{"formula": "Ba₂Cu₄Zn₅ (0 0 1)", "sg": "C2/m", "case": "18.7 Å thick film", "xc": "BLYP", "E_vac − EF [eV]": 2.0}
{"formula": "MgCu₅", "case": "(110)-oriented slab, slab thickness ca. 10 Å, Miller indices {311} in the underlying cubic lattice, Au substitution at the outermost Cu positions", "xc": "DFT-r2SCAN", "E_vac − EF [eV]": 4.8}
{"formula": "CsKCd₂Sb₂ (112̄0)", "sg": "P3̄m1", "case": "7.2 Å thick film", "xc": "DFT-HSE06", "ionization energy [eV]": 4.1}
{"formula": "Ta₃W₃Al₂", "sg": "R32", "xc": "SCAN", "electronic DOS in a window of about ±0.4 eV centered on the Fermi energy [states/eV per atom]": 0.845}
{"formula": "Nb₃Te₂Se₄", "sg": "P1", "xc": "rVV10", "ΔEf [eV atom⁻¹]": -0.6}
{"formula": "Cd₄Zn₄Se₇Te", "sg": "P3m1", "case": "indium atom occupying a cadmium lattice site (InCd) (site 3 of 4), 1/12 substitution", "xc": "DFT (LDA)", "calculated E_gap (HOMO-LUMO) [eV]": 0.000}
{"formula": "α-quartz germanium dioxide", "sg": "P3₂21", "xc": "MACE-MPA-0 (machine-learned potential)", "cell volume per atom [Å³/atom]": 14, "measured": "volume 13.53 Å³/atom (diffraction)"}
{"formula": "Sn₂Ge₅Si", "sg": "Pm", "case": "arsenic atom occupying a tin lattice site (AsSn) (next to 2 Ge and 2 Si), 12.5% As substitution", "xc": "r²SCAN+SOC", "electronic DOS in a window of about ±0.4 eV centered on the Fermi energy [states/eV per atom]": 0.173}
{"formula": "Sr2TeSe5", "sg": "Cmm2", "xc": "r²SCAN+rVV10", "mh* (harmonic average over directions) [m₀]": 0.634, "median optical excitation energy [eV]": 3.689, "excess enthalpy over a mechanical mixture of P4̄21m SrTe₃ and P4̄21m SrSe₃ [meV per atom]": -28.64}
{"formula": "Ga₃N₂P", "sg": "P31m", "xc": "GAM", "calculated energy gap [eV]": 0.5}
{"formula": "V₆IrNi", "sg": "Pm3̄", "case": "manganese atom occupying an iridium lattice site (Mn_{Ir}), 1/4 substitution", "xc": "DFT-HSE06", "substitutional energy [eV]": 3.3}
{"formula": "TiV3", "sg": "P4/nmm", "case": "(100) surface, 4.5 Å film", "xc": "DFT-r2SCAN", "surface energy σ [J/m^2]": 2.3}
{"formula": "Mo₃Ag (0 1 0)", "sg": "Cmmm", "case": "6.5 Å thick film", "xc": "DFT-PBEsol", "surface energy σ [J/m^2]": 2.4}
{"formula": "Ni₆AuZn₅", "sg": "P2/m", "case": "neutral antisite gold on the nickel sublattice (AuNi) (next to 2 Au, 4 Ni and 6 Zn), 24-atom simulation cell, with respect to the elemental phases", "xc": "DFT-PBEsol", "defect formation energy [eV]": 0.5}
{"formula": "Sc₅As₄Se (0 1 0)", "sg": "Immm", "case": "10.8 Å thick film", "xc": "DFT-HSE06", "calculated energy gap [eV]": 0.0}
{"formula": "Cu6InO8Cl", "sg": "Fm-3m", "xc": "DFT-HSE06", "electronic DOS in a window of about ±0.4 eV centered on the Fermi energy [states/eV per atom]": 0.371}
{"formula": "CuPtSb", "sg": "Cmce", "case": "(110) surface, 9.8 Å film", "xc": "DFT-HSE06", "electronic DOS in a window of about ±0.2 eV centered on the Fermi energy [states/eV per atom]": 0.335}
{"formula": "Zr₃GeO₈", "sg": "I4̄2m", "xc": "DD-RSH-CAM", "calculated largest spacing between adjacent energy levels near the Fermi level [eV]": 6.742, "calculated E_gap (HOMO-LUMO) [eV]": 6.742}
{"formula": "LiCu₂Ag₂Zn₄", "sg": "Immm", "xc": "DFT-HSE06", "cell volume per atom [Å³/atom]": 15}
{"formula": "LaRhNP (1 0 0)", "sg": "P4/nmm", "case": "5.8 Å thick film", "xc": "DFT-HSE06", "electronic DOS in a window of about ±0.2 eV centered on the Fermi energy [states/eV per atom]": 0.225}
{"formula": "MgCu3Zn2", "sg": "P63/mmc", "case": "(10-10) surface, 7.2 Å film", "xc": "HSE03", "electronic DOS in a window of about ±0.2 eV centered on the Fermi energy [states/eV per atom]": 0.233}
{"formula": "AuSn (1 0 0)", "sg": "Pnma", "case": "8.7 Å thick film", "xc": "DFT-r2SCAN", "remark": "doubtful", "electronic DOS in a window of about ±0.2 eV centered on the Fermi energy [states/eV per atom]": 0.402}
{"formula": "Ta₃Nb₂C₅ (0 1 0)", "sg": "Immm", "case": "6.7 Å thick film", "xc": "DFT-r2SCAN", "remark": "doubtful", "electronic DOS in a window of about ±0.2 eV centered on the Fermi energy [states/eV per atom]": 0.286}
{"formula": "MnFe8", "sg": "I4/mmm", "case": "(110) surface, 11.8 Å film", "xc": "DFT-PBEsol", "mean distance to the closest neighbouring atom [angstrom]": 2.390, "geometric slab thickness excluding atomic radii [angstrom]": 9.819, "minimum interatomic distance [angstrom]": 2.348}